Computed values

Q: What does DFT-PBE give for TaCl5 (C2/m)?
A: The atomic volume is 36.1 A^3/atom.
When TaCl5 (C2/m) is measured, the volume is 26.38 Å³/atom (193 K, diffraction).

Task: estimate the r2SCAN+rVV10 result for CoF2 (P4_2/mnm).
Answer: atomic volume 11.4 A^3/atom
In experiments on it, the volume is 11.68 Å³/atom (293 K, diffraction).

Q: What does DFT (LDA) give for Pb3(B3O7)(NO3) (Pnma)?
A: The atomic volume is 12.8 A^3/atom.
In the lab, Pb3(B3O7)(NO3) (Pnma) shows a volume of 13.46 Å³/atom (293 K, diffraction).

Task: estimate the PBE+D3 result for D022 VPt3 (I4/mmm).
Answer: atomic volume 14.5 A^3/atom
In experiments on VPt3 (I4/mmm), the volume is 14.58 Å³/atom (diffraction).

Q: What does r2SCAN+rVV10 give for Co4Nb2O9 (P-3c1)?
A: The atomic volume is 10.7 A^3/atom.
When Co4Nb2O9 (P-3c1) is measured, the volume is 10.96 Å³/atom (diffraction).

Q: What does vdW-DF-cx give for NaBrO3 (P2_13)?
A: The atomic volume is 15.2 A^3/atom.
Experiment gives it a volume of 15.09 Å³/atom (diffraction).

Q: What does B3LYP give for LaOs2 (P6_3/mmc)?
A: The atomic volume is 19.9 A^3/atom.
Measurements on LaOs2 (Fd-3m) find a volume of 19.29 Å³/atom (diffraction).

Q: What does optB86b-vdW give for SrGe2 (P-3m1)?
A: The atomic volume is 25.2 A^3/atom.
When it is measured, the volume is 25.11 Å³/atom (diffraction).